At the DFT (PBE) level, rock-salt baria shows a B0 of 69 GPa. Experiment gives it a bulk modulus of 68.5 GPa.
At the r²SCAN0 level, chlorargyrite (silver monochloride) shows a lattice parameter a of 5.561 Å. Experiment gives it a = 5.54 Å (sodium chloride structure, 298 K).
At the vdW-DF3-opt2 level, B2 titanium nickelide (space group Pm-3m, #221) shows a net magnetic moment μ of 0.00 μB per atom.
At the r²SCANh level, chalcopyrite CuInSe2 (space group I-42d) shows a theoretical smallest direct gap of 0.70 eV. Experiment gives CuInSe2 (I-42d) a band gap of 1.02 eV (chalcopyrite, approximate).
According to HSE06+D3, EuO (space group Fm-3m) has a Debye temperature of 361 K. Measurements on it find a Debye temperature of 353 K.
According to BEEF-vdW, monoclinic indium orthotantalate has a heat of formation of -2.36 eV/atom.
At the AM05 level, cesium samarium cadmium selenide (CsSmCdSe3) (space group Cmcm, #63) shows an average volume per atom of 32.5 A^3/atom. In experiments on it, the volume is 31.66 Å³/atom (153 K, diffraction).
According to r2SCAN meta-GGA, NaCl-type sodium bromide has a transverse optical phonon frequency at the Γ point of 139 cm-1. As measured, NaBr (Fm-3m) has a zone-centre TO phonon of 135 cm⁻¹ (far-infrared spectroscopy).
At the DFT-LDA level, barium vanadium oxide (Ba3V4O13) (space group C2/c, #15) shows a lattice parameter a of 15.663 Å, a unit-cell edge length b of 8.668 Å, a lattice constant c of 10.007 Å and a crystallographic angle β of 111.90 degrees. Experimentally, it has a = 16.107, b = 8.949, c = 10.171 Å (powder XRD, on the paper's own axes).
At the r²SCAN+rVV10 level, lanthanum gold germanide (LaAu2Ge2) (space group I4/mmm, #139) shows a lattice parameter a of 4.443 Å and a lattice constant c of 10.459 Å. In experiments on it, a = 4.422, c = 10.45 Å (ThCr2Si2-type tetragonal, 300 K, powder XRD).
According to DFT-LDA, α-As2Te3 (space group C2/m) has a heat of formation of -0.01 eV/atom. In experiments on it, the formation enthalpy is -9 kcal/mol (298 K).
At the r2SCAN meta-GGA level, rutile titanium(IV) oxide (geometry from r2SCAN plus rVV10 nonlocal correlation) (remark: of the electrons alone, at long wavelengths) shows a real part of the refractive index of 2.65 and an optical anisotropy Δn of 0.220. As measured, it has a refractive index of 2.75 (rutile, visible light) and a size of the birefringence of 0.287 (rutile, mean value).
According to DFT-LDA, monazite-(Nd) (neodymium(III) phosphate) has a B0 of 137 GPa. Measurements on it find a bulk modulus of 127 GPa (polycrystal).
According to DFT (PBE), wulfenite (lead molybdenum oxide) has a B0 of 65 GPa. Measurements on it find a bulk modulus of 64 GPa (scheelite type, high-pressure unit-cell compression).
At the DFT (PBE) level, strontium iron arsenide (SrFe2As2) (space group I4/mmm, #139) shows an average volume per atom of 18.9 A^3/atom. Experiment gives it a volume of 19.04 Å³/atom (diffraction).
At the HSE06 hybrid DFT level, NaYbP2S6 (space group P-1) shows a heat of formation of -0.93 eV/atom.
At the r2SCAN meta-GGA level, NiAs-type PtPb shows a heat of formation of -0.31 eV/atom. Experiment gives it a formation enthalpy of -69 kJ/mol (give or take 0.034, by direct synthesis calorimetry).
According to revTPSS, ReO3-type scandium(III) fluoride has a B0 of 93 GPa. In the lab, it shows a bulk modulus of 61 GPa (290 K, neutron powder diffraction).
According to AM05, As1 K1 Se2 (space group Cc, #9) has a heat of formation of -0.60 eV/atom.
According to rVV10, Co2TiGa (space group Fm-3m) has a net magnetic moment μ of 0.25 μB per atom. Measurements on it find a saturation moment per atom of 0.1875 μB.
At the DFT (PBE) level, B6O (space group R-3m) shows an average volume per atom of 7.4 A^3/atom. When it is measured, the volume is 7.37 Å³/atom (diffraction).
At the PET-OMATPES (a learned potential that was trained on r²SCAN), at its own relaxed structure and not DFT's level, ZrAu2 (space group I4/mmm) shows a heat of formation of -0.64 eV/atom.
At the PBEsol with ACBN0's U's level, bismuth orthotantalate (BiTaO4) (space group Pnna, #52) (with r2SCAN cell and atomic positions) shows a theoretical band-gap energy of 4.53 eV. As measured, BiTaO4 (phase not stated) has a band gap of 2.6 eV.
According to r²SCAN-L, Pb5S2I6 (space group C2/m) has an average volume per atom of 37.6 A^3/atom. In experiments on it, the volume is 35.26 Å³/atom (diffraction).